Calculated properties

Experiment gives SiC (P3m1) a volume of 10.33 Å³/atom (diffraction). According to MACE-MPA-0 (machine-learned potential), 15R-SiC has an atomic volume of 11 A^3/atom.
At the revTPSS level, TaSnS2Te2 (P-6m2) shows an electronic density of states near the Fermi level (within about 0.2 eV) of 0.559 states/eV per atom.
As measured, Ga2O3 (R-3c) has a smallest direct gap of 5.3 eV (α (corundum)). At the DFT-PBE level, alpha-Ga2O3 (R-3c) shows a calculated smallest valence-to-conduction band gap at the same k-point of 2.633 eV.
Experiment gives Cd0.25Zn0.75O (alloy, P63mc) a band gap of 2.46 eV (film, near-band-edge luminescence). According to DFT (r2SCAN), ordered Cd₀.₂₅Zn₀.₇₅O (No. 6) (-3% biaxial strain in the (001) plane) has a calculated smallest valence-to-conduction band gap at the same k-point of 0.697 eV.
According to PBE+D3(BJ), YBiTe₃ (No. 160) (+0.8% biaxial strain in the (0001) plane) has a lattice strain Δd/d0 of the (0001) planes of -0.643 %.
At the DFT-PBE level, ordered Sc₀.₅In₀.₂₅Al₀.₂₅N (No. 65) (+1% uniaxial strain along [100]) (remark: doubtful) shows a me* of 0.27 m₀.
According to PET-OMat-S (machine-learned potential), ordered Zr₀.₂₅Ti₀.₇₅Si₀.₇₅Ge₀.₂₅ (No. 6) (-2.25% biaxial strain in the (001) plane) has an E(ε) − E(0) of 12.92 meV/atom and a half-trace of the in-plane stress tensor (compression negative) of -5.845 GPa.
At the DFT-PBE level, SrLaAlO4 (I4mm) shows a ΔHf of -3.2 eV per atom.
According to r2SCAN+rVV10, Pt₅PdGe₂Si (No. 38) (+2.4% biaxial strain in the (001) plane) has an electronic density of states near the Fermi level (within about 0.2 eV) of 0.200 states/eV per atom.
According to LAK, Al₄Sb₃Bi (No. 8) has a hole eff. mass (directional harmonic avg.) of 0.198 m₀.
At the DFT (r2SCAN) level, Zn4SnSiO8 (I-4) (-1.5% biaxial strain in the (110) plane) shows an atomic volume of 12 A^3/atom.
At the revTPSS level, ordered Mg₀.₅Cd₀.₅GeP₂ (No. 82) (+2.4% biaxial strain in the (001) plane, other dimensions held) shows a hole eff. mass (directional harmonic avg.) of 0.235 m₀.
According to DFT-PBE, MnFePdNi5 (P4/mmm) (+1.6% biaxial strain in the (100) plane) has a net magnetic moment μ of 1.2 μ_B/atom.
According to DFT-PBEsol, CoPd2NiGe4 (Pm) has an atomic volume of 14 A^3/atom.
At the LAK level, HfWO5 (Pmc21) (remark: doubtful: it includes the strain energy of another functional's geometry) shows a ΔHf of -2.9 eV per atom.
As measured, Fe4N (Pm-3m) has an ordered moment of 2 μB (for Fe, face-centre site next to N, approximate). At the DFT-PBE level, gamma′-Fe₄N (No. 221) (spins alternating (111) planes) shows an electronic density of states near the Fermi level (within about 0.4 eV) of 1.262 states/eV per atom, a maximum local spin moment of 2.623 μB and a total energy with respect to the ferromagnetically initialised solution of 165.3 meV per Fe atom.